Task: estimate the DFT-HSE06 result for NaGeO6I in P312 (-3% biaxial strain in the (0001) plane, other dimensions held).
Answer: calculated direct gap E_g,dir 5.479 eV, strain energy 26.55 meV atom⁻¹ and average of the two in-plane principal stresses (tension taken as positive) -11.88 GPa

Q: What does WC give for SrLaO4 in No. 8 (remark: doubtful: a missing or small moment may come from starting with too little spin, or none)?
A: The density of states N(E) averaged over approximately E_F ± 0.2 eV is 1.141 states/eV per atom.

Task: estimate the PET-OMat-S (machine-learned potential) result for Os4Al3Si in No. 123.
Answer: lowest zone-centre optic mode frequency (negative when imaginary) 67.56 cm-1

Task: estimate the DFT-HSE06 result for KLi2CuO2 in I4/mmm.
Answer: CBM effective mass 0.81 m₀

Task: estimate the DFT-PBEsol result for ordered Li3Sb0.75As0.25 in No. 221.
Answer: bulk elastic modulus 36 GPa

Task: estimate the DFT-HSE06 result for SrZnSb in C2/m.
Answer: calculated band-gap energy 0.72 eV

Q: What does OFR2 give for MoPt3 in No. 59 ((100) plane strained biaxially by +1.6%)?
A: The density of states N(E) averaged over approximately E_F ± 0.2 eV is 0.737 states/eV per atom, the strain energy is 11.74 meV atom⁻¹ and the average of the two in-plane principal stresses (tension taken as positive) is 7.524 GPa.

Task: estimate the PET-OMat-S (machine-learned potential) result for SrCoS2O8 in No. 12 (in the unit cell of BaCoS2O8) (remark: without LO-TO splitting).
Answer: highest Γ-point phonon frequency 1133 cm-1

Q: What does MACE-MPA-0 (machine-learned potential) give for SrH2CdO2Cl2 in P3m1?
A: The E_form is -1.73 eV/atom.

Q: What does DFT-r2SCAN give for Sc6Sn2O in No. 225?
A: The density of states N(E) averaged over approximately E_F ± 0.2 eV is 1.257 states/eV per atom.

Q: What does DFT-PBEsol give for BaScAgS2Te in No. 63?
A: The E_form is -1.37 eV/atom.

Q: What does PBEsol+DMFT give for RuPdNi2 in P4/mmm (on the lattice of MnPdNi2)?
A: The largest long-lived d-shell local moment in the paramagnetic state is 0.627 μB, the largest unscreened (instantaneous) d-shell local moment is 1.662 μB and the quasiparticle mass enhancement factor m*/m_b is 1.697.

Q: What does vdW-DF-cx give for W2Nb in No. 65?
A: The density of states N(E) averaged over approximately E_F ± 0.2 eV is 0.446 states/eV per atom.

Q: What does rVV10 give for SnSe2 in R-3m (at 6 GPa) (remark: without LO-TO splitting)?
A: The highest Γ-point phonon frequency is 234 cm-1.

Task: estimate the r2SCAN+rVV10+SOC result for TaNbCu3Al3 in No. 99.
Answer: density of states N(E) averaged over approximately E_F ± 0.2 eV 0.473 states/eV per atom

Task: estimate the DFT-PBEsol result for YVO4 in I41/amd (-4.5% biaxial strain in the (001) plane, other dimensions held).
Answer: ε(0) 10.6
As measured, unstrained YVO4 (I41/amd) has a static permittivity of 11.03 (polycrystal, microwave TE01δ resonator).

Q: What does DFT-r2SCAN give for FrAuSe in Cmcm?
A: The average electronic part of the relative permittivity is 4.324 and the mean long-wavelength refractive index is 2.079.

Q: What does DFT-r2SCAN give for CaGe4O9 in C2 (-1% biaxial strain in the (010) plane)?
A: The calculated direct gap E_g,dir is 4.072 eV.

Task: estimate the PBEsol+DMFT result for LiRuF6 in No. 149 ((11-20) plane strained biaxially by +1%).
Answer: largest long-lived d-shell local moment in the paramagnetic state 2.599 μB and largest unscreened (instantaneous) d-shell local moment 2.830 μB

Q: What does r2SCAN-L give for MgHfIrGa in F-43m?
A: The E_form is -0.56 eV/atom.

Q: What does OFR2 give for ordered Hf0.25Ti0.75 in No. 123?
A: The cell volume per atom is 18.2 Å^3/atom.

Q: What does PBEsol+D3(BJ) give for CaMgBiCl in No. 166 (remark: doubtful)?
A: The CBM effective mass is 0.32 m₀.

Q: What does HSE12 give for Sn2Si2CGe3 in No. 38 (under 6 GPa pressure)?
A: The density of states N(E) averaged over approximately E_F ± 0.2 eV is 0.057 states/eV per atom.

Task: estimate the DFT-r2SCAN result for GaB3As2BiSb in No. 8.
Answer: cell volume per atom 18.9 Å^3/atom